Simulation summary

PET-MAD-S 1.6 (machine-learned potential) gives 2H-GeC (from an initial WZ structure) (remark: doubtful: it includes the strain energy of another functional's geometry) a formation energy of 0.4 eV/atom. Measurements on unstrained RbAu3Se2 (P-3m1) find a = 6.112, c = 5.224 Å (diffraction). DFT (PBE) gives rubidium gold selenide (RbAu3Se2) (P-3m1, No. 164) (+0.75% axial strain in the [0001] direction) a lattice constant a of 6.270 Å, a lattice constant c of 5.677 Å, a density of 7.168 g/cm³, a mean distance to the nearest neighbour of 2.695 Å, a shortest distance from Se to its first shell of neighbours of 2.475 Å and a longest distance from Se to its first shell of neighbours of 2.475 Å. PBE+D3(BJ) gives ordered AlP0.5As0.25Sb0.25 (Pmm2, No. 25) a mean electron effective mass of 0.27 m_e. DFT (PBEsol) gives indium aluminum oxide (InAlO3) (P6_3/mmc, No. 194) a volume of 11 Å³/atom. DFT (PBE) predicts that SnSi3Ge4 (Pmm2) (+2% biaxial strain in the (001) plane) has a lowest optical phonon at the zone centre (negative if imaginary) of 61.09 cm⁻¹. DFT-LDA gives Pb2CGe (P3m1) (remark: doubtful: it includes the strain energy of another functional's geometry) a formation energy of 1.1 eV/atom. DFT-LDA predicts that Zn3SiTe (Pmmm) (remark: doubtful) has a lattice constant c of 5.723 Å. GLLB-SC gives PbTiO3 (I4/mcm) (at 12 GPa) a calculated band gap of 2.9 eV. PET-MAD-S 1.6+D3(BJ) (machine-learned potential) predicts that cubic perovskite CdCsF3 (+2% strain along [110], no Poisson relaxation) has a lowest optical phonon at the zone centre (negative if imaginary) of 77.66 cm⁻¹. DFT-LDA predicts that BAs (P63/mmc) (+1.5% uniaxial strain along [11-20]) has a lowest optical phonon at the zone centre (negative if imaginary) of 30.27 cm⁻¹. DFT (PBEsol) predicts that magnesium cadmium zinc oxide (MgCdZnO3) (P3m1, No. 156) (remark: doubtful) has a hole mass (harmonic mean over directions) of 0.513 m_e. r2SCAN meta-GGA gives barium zirconium ruthenium oxide (Ba3ZrRu2O9) (P-3m1, No. 164) a density of states within about 0.4 eV of the Fermi level of 0.164 states/eV per atom, a spin polarisation near the Fermi level of -90.19 % and a largest spin moment on one atom of 1.113 μB.